Calculated properties

SrMg₃SnN₄ (Cm, monoclinic), +0.75% biaxial strain in the (001) plane by SevenNet-0 (machine-learned potential) (remark: without LO-TO splitting) => highest Γ-point phonon frequency 621 cm⁻¹
Mn₂Co₃Tl (Cmmm, orthorhombic) by r2SCAN (remark: without LO-TO splitting) => highest Γ-point phonon frequency 269 cm⁻¹
RbMgZnBO₃Br₂ (R3, rhombohedral), on the lattice of KMgZnBO3Br2 by PBEsol (remark: without LO-TO splitting) => highest Γ-point phonon frequency 1263 cm⁻¹
MgZn₅Te₆ (P3m1, trigonal) by PBEsol (remark: without LO-TO splitting) => highest Γ-point phonon frequency 287 cm⁻¹
AlB₂N₃ (P3m1, trigonal), +2% biaxial strain in the (11-20) plane by r2SCAN (remark: without LO-TO splitting) => highest Γ-point phonon frequency 1130 cm⁻¹
CoSn (P6₃/mmc, hexagonal) by HSE06 (remark: without LO-TO splitting) => highest Γ-point phonon frequency 241 cm⁻¹
Cu₂PbSTeSe (P2₁, monoclinic) by PET-MAD-S 1.6 (machine-learned potential) (remark: without LO-TO splitting) => highest Γ-point phonon frequency 297 cm⁻¹
Mg₂Sn₂P₃As (C2, monoclinic), +2.25% biaxial strain in the (001) plane, other dimensions held by r2SCAN (remark: without LO-TO splitting) => highest Γ-point phonon frequency 334 cm⁻¹
LiSc2TaO6 (R3) by WC (remark: without LO-TO splitting) => highest Γ-point phonon frequency 733 cm⁻¹
NaPS (P2₁/m, monoclinic) by LDA (remark: without LO-TO splitting) => highest Γ-point phonon frequency 532 cm⁻¹
CsZn2 (Imma), on the lattice of CsHg2 by r2SCAN (remark: without LO-TO splitting) => highest Γ-point phonon frequency 128 cm⁻¹
stannite Cu₂CdSiTe₄ (I-42m, tetragonal), -1% uniaxial strain along [100] by PET-MAD-S 1.6 (machine-learned potential) (remark: without LO-TO splitting) => highest Γ-point phonon frequency 345 cm⁻¹
IrN₂ (P2₁/c, monoclinic), +2.4% uniaxial strain along [010], other dimensions held by SevenNet-l3i5 (machine-learned potential) (remark: without LO-TO splitting) => highest Γ-point phonon frequency 770 cm⁻¹
TiWCoCu (Pmmm, orthorhombic), +1% uniaxial strain along [001] by r2SCAN (remark: without LO-TO splitting) => highest Γ-point phonon frequency 333 cm⁻¹
Hg₃ZnSeTe₃ (Pm, monoclinic) by r2SCAN (remark: without LO-TO splitting) => highest Γ-point phonon frequency 177 cm⁻¹
Ga₂Te₃ (R-3m, rhombohedral) by LDA (remark: without LO-TO splitting) => highest Γ-point phonon frequency 173 cm⁻¹
Lu₂YAlO₆ (R-3, rhombohedral) by PBEsol (remark: without LO-TO splitting) => highest Γ-point phonon frequency 654 cm⁻¹
Ag4SiGeSe6 (Cm) by PET-OMat-S (machine-learned potential) (remark: without LO-TO splitting) => highest Γ-point phonon frequency 406 cm⁻¹
ZrTi₂N₃ (P-6m2, hexagonal) by PBEsol (remark: without LO-TO splitting) => highest Γ-point phonon frequency 693 cm⁻¹
SrOBr (C2/m, monoclinic) by LDA (remark: doubtful: it relaxed to a cell whose proportions differ from the given one's by over 8%; without LO-TO splitting) => highest Γ-point phonon frequency 871 cm⁻¹
MgPb2S2Se (I4/mmm) by PET-OMAD-S (machine-learned potential) (remark: without LO-TO splitting) => highest Γ-point phonon frequency 264 cm⁻¹
TaRh (P4/mmm, tetragonal) by PBEsol (remark: without LO-TO splitting) => highest Γ-point phonon frequency 200 cm⁻¹
Cr₆N (P-31m, trigonal), on the lattice of Cr6O by HSE06 (remark: without LO-TO splitting) => highest Γ-point phonon frequency 674 cm⁻¹
ZnCrF₆ (R-3, rhombohedral), -2.4% uniaxial strain along [0001] by HSE06 (remark: without LO-TO splitting) => highest Γ-point phonon frequency 674 cm⁻¹
LaPtZnAl₂ (I4mm, tetragonal) by PBEsol (remark: without LO-TO splitting) => highest Γ-point phonon frequency 307 cm⁻¹
cadmium thiogallate (CdGa₂S₄) by PBEsol (remark: without LO-TO splitting) => highest Γ-point phonon frequency 359 cm⁻¹ [lab value: highest zone-centre phonon 367 cm⁻¹ (infrared reflectivity)]
HfTiBS (R3m) by PBEsol (remark: without LO-TO splitting) => highest Γ-point phonon frequency 588 cm⁻¹
TiCoBi (F-43m, cubic) by LDA (remark: without LO-TO splitting) => highest Γ-point phonon frequency 247 cm⁻¹
PtSeTe (P-3m1), -0.75% uniaxial strain along [1-100] by rVV10 (remark: without LO-TO splitting) => highest Γ-point phonon frequency 190 cm⁻¹
Au₂HPS₄ (P1, triclinic) by PET-MAD-S 1.6 (machine-learned potential) (remark: without LO-TO splitting) => highest Γ-point phonon frequency 2599 cm⁻¹
CeFeGe₃ (I4mm, tetragonal), +2% uniaxial strain along [001] by r2SCAN (remark: without LO-TO splitting) => highest Γ-point phonon frequency 318 cm⁻¹
ordered CdS₀.₇₅Se₀.₂₅ (I4/mmm, tetragonal), +2% uniaxial strain along [100], other dimensions held by PBEsol (remark: without LO-TO splitting) => highest Γ-point phonon frequency 244 cm⁻¹